formula; space group; system; method; remark; result; observed
La1 S4 Tl2 Y1; P2/m; Se on the S site (next to 2 La, 3 Tl and 1 Y), sublattice concentration 1/16; HSE06; -; "calculated largest spacing between adjacent energy levels near the Fermi level 2.209 eV; calculated E_gap (HOMO-LUMO) 2.209 eV"; -
Ca1 F6 Rb2 Zn1; Fm3̄m; S on the F site, sublattice concentration 1/24; HSE06; -; "calculated largest spacing between adjacent energy levels near the Fermi level 4.253 eV; calculated E_gap (HOMO-LUMO) 1.587 eV; net spin magnetic moment per cell 1 Bohr magnetons; largest on-site spin moment 0.525 Bohr magnetons"; -
Ni1 O6 Sr1 Te1; P312; neutral H in an interstitial position, 27 atoms per supercell; HSE06; -; "calculated largest spacing between adjacent energy levels near the Fermi level 2.511 eV; calculated E_gap (HOMO-LUMO) 2.511 eV; net spin magnetic moment per cell 1 Bohr magnetons; largest on-site spin moment 0.888 Bohr magnetons"; -
zinc-blende GaN; F-43m; Cr substituting for Ga, 6.25% Cr; HSE06; doubtful: the cells may be in different spin or electronic states, so their differences needn't come from the stated change; "calculated largest spacing between adjacent energy levels near the Fermi level 1.948 eV; calculated E_gap (HOMO-LUMO) 0.916 eV"; undoped GaN (zincblende, F-43m): band gap 3.3 eV (0 K)
Cl3 N1 Y2; Pbcn; neutral N vacancy, 24 atoms per supercell; DSH; -; "calculated largest spacing between adjacent energy levels near the Fermi level 2.357 eV; calculated E_gap (HOMO-LUMO) 1.435 eV; net spin magnetic moment per cell 1 Bohr magnetons; largest on-site spin moment 0.094 Bohr magnetons"; -
Na2AgSbBr6; R3; neutral Br vacancy (site 2 of 2), 30-atom cell; r²SCAN50; -; "calculated largest spacing between adjacent energy levels near the Fermi level 4.087 eV; calculated E_gap (HOMO-LUMO) 4.087 eV; net spin magnetic moment per cell 1 Bohr magnetons; largest on-site spin moment 0.449 Bohr magnetons"; -
ordered HfSnS₂.₅Se₁.₅; P3m1; neutral S vacancy (site 5 of 5), 48 atoms per supercell; DD-RSH-CAM; doubtful: the moment doesn't fit the electron count, so bands are partly filled on this k-mesh; "calculated largest spacing between adjacent energy levels near the Fermi level 0.460 eV; calculated E_gap (HOMO-LUMO) 0.000 eV; net spin magnetic moment per cell 1.5 Bohr magnetons; largest on-site spin moment 0.129 Bohr magnetons"; -
Ag1 Cd1 Cu1 Si1 Te4; I4̄; -; HSE06; -; "calculated largest spacing between adjacent energy levels near the Fermi level 1.187 eV; calculated E_gap (HOMO-LUMO) 1.187 eV"; -
eulytine (bismuth orthosilicate); -; Hf on the Bi site, sublattice concentration 1/8; HSE06; -; "calculated largest spacing between adjacent energy levels near the Fermi level 3.633 eV; calculated E_gap (HOMO-LUMO) 0.000 eV; net spin magnetic moment per cell 1 Bohr magnetons; largest on-site spin moment 0.060 Bohr magnetons"; undoped Bi4Si3O12 (I-43d): optical gap 4.35 eV (single crystal, transmission cut-off wavelength)
Mg1 S5 Se1 Zn5; P3m1; Te on the Se site, sublattice concentration 1/4; LDA; -; "calculated largest spacing between adjacent energy levels near the Fermi level 1.040 eV; calculated E_gap (HOMO-LUMO) 1.040 eV"; -
MgCd2Zn4O7; Cm; neutral O vacancy (site 4 of 7), 42-atom cell; r²SCAN+D3(BJ); -; "calculated largest spacing between adjacent energy levels near the Fermi level 1.092 eV; calculated E_gap (HOMO-LUMO) 1.092 eV"; -
Ba2 Lu2 O5; Ima2; neutral Li in an interstitial position, 36 atoms per supercell; SCAN+rVV10; -; "calculated largest spacing between adjacent energy levels near the Fermi level 1.670 eV; calculated E_gap (HOMO-LUMO) 0.233 eV"; -
K2 Se1 Sn1 Te1; P2₁/m; Bi on the Te site, dopant: Bi, 25%; HSE06; doubtful: a hybrid seldom loses a moment, so this one has probably kept a false state from its start; "calculated largest spacing between adjacent energy levels near the Fermi level 0.891 eV; calculated E_gap (HOMO-LUMO) 0.000 eV; net spin magnetic moment per cell 0.000 Bohr magnetons; largest on-site spin moment 0.000 Bohr magnetons"; -
ordered CsNa₀.₅Li₁.₅As; Pm; Sr on the Na site, sublattice concentration 1/4; vdW-DF-cx; -; "calculated largest spacing between adjacent energy levels near the Fermi level 0.254 eV; calculated E_gap (HOMO-LUMO) 0.000 eV"; -
argyrodite Li₆PO₅Cl; -; -; HSE06; -; "calculated largest spacing between adjacent energy levels near the Fermi level 7.287 eV; calculated E_gap (HOMO-LUMO) 7.287 eV"; -
Mg1 Pb5 S2 Se4; P1̄; Sb on the Pb site (next to 6 Se), sublattice concentration 1/20; LDA; -; "calculated largest spacing between adjacent energy levels near the Fermi level 0.490 eV; calculated E_gap (HOMO-LUMO) 0.000 eV"; -
Ga2 Ge1 O6 Zn1; P3̄m1; Se on the O site (next to 3 Ga), sublattice concentration 1/24; PBE0; -; "calculated largest spacing between adjacent energy levels near the Fermi level 1.840 eV; calculated E_gap (HOMO-LUMO) 1.840 eV"; -
ordered Mg₀.₁₂₅Zn₀.₈₇₅S₀.₅Se₀.₅; P1; neutral Se vacancy (site 2 of 4), 32 atoms per supercell; HSE06; -; "calculated largest spacing between adjacent energy levels near the Fermi level 2.808 eV; calculated E_gap (HOMO-LUMO) 2.808 eV"; -
C5 Si3 Ti2; Imm2; neutral Si antisite on the Ti site, 50 atoms per supercell; PBE0; -; "calculated largest spacing between adjacent energy levels near the Fermi level 2.498 eV; calculated E_gap (HOMO-LUMO) 2.498 eV"; -
Mg2Cd4S3Se3; P2/m; neutral Cd vacancy (site 2 of 3), 24-atom cell; PBEsol; -; "calculated largest spacing between adjacent energy levels near the Fermi level 0.463 eV; calculated E_gap (HOMO-LUMO) 0.000 eV"; -
SrGeF₆ (strontium hexafluorogermanate); R3̄; neutral F self-interstitial, 32 atoms per supercell; DD-r²SCANH; doubtful; calculated largest spacing between adjacent energy levels near the Fermi level 9.227 eV; -
Au1 Hg1 K1 S2; P1̄; -; WC; -; "calculated largest spacing between adjacent energy levels near the Fermi level 1.671 eV; calculated E_gap (HOMO-LUMO) 1.671 eV"; -
ordered Mg₀.₅Zn₀.₅SiP₂; I4̄; Sn on the P site, sublattice concentration 1/16; DD-PBE0; doubtful: the run may have ended in a false, metastable or unconverged electronic or spin state; "calculated largest spacing between adjacent energy levels near the Fermi level 0.424 eV; calculated E_gap (HOMO-LUMO) 0.000 eV; net spin magnetic moment per cell 0.500 Bohr magnetons; largest on-site spin moment 0.100 Bohr magnetons"; -
Sn2 Sr1 Te3; Pmc2₁; In on the Sn site (6-fold site), sublattice concentration 1/8; r2SCAN; -; "calculated largest spacing between adjacent energy levels near the Fermi level 0.418 eV; calculated E_gap (HOMO-LUMO) 0.000 eV"; -
SiO₂ (silicon dioxide); P1; Nb on the Si site (site 2 of 4), sublattice concentration 1/16; PBEsol; -; "calculated largest spacing between adjacent energy levels near the Fermi level 4.048 eV; calculated E_gap (HOMO-LUMO) 0.849 eV"; undoped SiO2 (phase not stated): band gap 9.0 eV (indirect)
zircon-type hafnium orthosilicate; -; -; GW (G0W0@r²SCAN); -; "calculated largest spacing between adjacent energy levels near the Fermi level 7.796 eV; calculated E_gap (HOMO-LUMO) 7.796 eV"; HfSiO4 (amorphous): band gap 6.0 eV
ordered Cd₀.₇₅Zn₀.₂₅Se₀.₆₂₅Te₀.₃₇₅; P3m1; Sb on the Se site (site 2 of 5), sublattice concentration 1/15; LC-ωPBE; doubtful; "calculated largest spacing between adjacent energy levels near the Fermi level 1.920 eV; net spin magnetic moment per cell 0.000 Bohr magnetons; largest on-site spin moment 0.000 Bohr magnetons"; -
C16 Ge2 K6 N18 Pt3; P1; long dopant–dopant distance; PBEsol; doubtful; calculated largest spacing between adjacent energy levels near the Fermi level 0.964 eV; -
Bi2 Ge1 Sb2 Te7; P3̄m1; neutral Sb vacancy, 36 atoms per supercell; HSE06; -; "calculated largest spacing between adjacent energy levels near the Fermi level 0.673 eV; calculated E_gap (HOMO-LUMO) 0.000 eV"; -
Al1 Cu1 S1 Se1; I2₁2₁2₁; -; mBEEF; -; "calculated largest spacing between adjacent energy levels near the Fermi level 1.995 eV; calculated E_gap (HOMO-LUMO) 1.995 eV"; -
ordered Hg₀.₄Zn₀.₆Se₀.₈Te₀.₂; R3m; -; r²SCAN50; -; "calculated largest spacing between adjacent energy levels near the Fermi level 2.881 eV; calculated E_gap (HOMO-LUMO) 2.881 eV"; -
Ag1 Ga1 S1 Te1; I2₁2₁2₁; Ge on the Ga site, dopant: Ge, 25%; r2SCAN; -; "calculated largest spacing between adjacent energy levels near the Fermi level 0.247 eV; calculated E_gap (HOMO-LUMO) 0.000 eV"; -